When Sb₄SeTe₅ (010) (C2/m) (4.2 Å thick film) is calculated with MS2, the theoretical band gap is 1.36 eV.
We ran PBEsol on Ge₃C (P4̄m2) and found that its lattice constant a is 3.621 Å, its lattice constant c is 10.29 Å, its density is 5.659 g/cm³, its mean distance to the nearest neighbour is 2.191 Å and its shortest distance between two atoms is 2.077 Å.
We ran SevenNet-l3i5 (machine-learned potential) on γ-TiAl (P4/mmm) and found that its volume is 16.2 Å³ per atom.
We ran PBEsol on the (001) surface of Co (Fm-3m) (10.4 Å film) and found that its density of states within about 0.2 eV of the Fermi level is 1.142 states/eV per atom, its spin polarisation near the Fermi level is -73.89 % and its largest spin moment on one atom is 1.803 μB.
We ran r2SCAN on 6H-ZnS (101̄0) (P6₃mc) (7.7 Å thick film) and found that its mean distance to the nearest neighbour is 2.216 Å, its distance between the film's outermost nuclei is 7.105 Å and its shortest distance between two atoms is 2.078 Å.
We ran PBE on Mg₃O₂Se (112̄0) (P3̄m1) (6.6 Å thick film) and found that its surface energy is 0.46 J/m².
We ran PBEsol on Sn₂GeSi (112̄0) (P3m1) (film thickness: 8.6 Å, termination: H) and found that its ionization potential is 4.57 eV.
When LiAg3 (Pm-3m) is calculated with PBEsol, the theoretical band gap is 0.00 eV.
We ran PBEsol on the (100) surface of TiAsTe (Immm) (5.3 Å film) (remark: doubtful) and found that its density of states within about 0.2 eV of the Fermi level is 0.575 states/eV per atom.
When NbP (110) (I4₁md) (8.2 Å thick film) is calculated with PBE, the ionization potential is 3.93 eV.
We ran r²SCAN+rVV10 on a neutral Ga vacancy (next to 4 As) in GaInAsSb (P3m1) (36-atom cell) (remark: doubtful: the moment doesn't fit the electron count, so bands are partly filled on this k-mesh) and found that its net spin moment of the cell is 1.492 μB and its largest spin moment on one atom is 0.174 μB.
When a neutral N vacancy in willemite-II Si3N4 (I-43d) (28-atom cell, N-rich) is calculated with r²SCAN+rVV10 (remark: doubtful: it includes the strain energy of another functional's geometry), the defect formation energy is 6.10 eV.
When chalcopyrite InCuSe₂ (110) (I4̄2d) (6.1 Å thick film) is calculated with PBEsol, the ionization potential is 5.17 eV. Experiment gives InCuSe2 (I-42d) an ionisation energy of 5.65 eV (single crystal, (011) face, photoelectron spectroscopy).
When TiZrO₄ (100) (Pmn2₁) (3.9 Å thick film) is calculated with PBEsol, the electron affinity is 3.36 eV.
When a nanosheet of VSe₂ is calculated with PBE (remark: doubtful), the largest spin moment on one atom is 0.682 μB.
We ran HSE06@PBE on a (001) slab of MgS (approx. thickness 10 Å, Sn instead of the outermost Mg) and found that its theoretical smallest direct gap is 1.314 eV.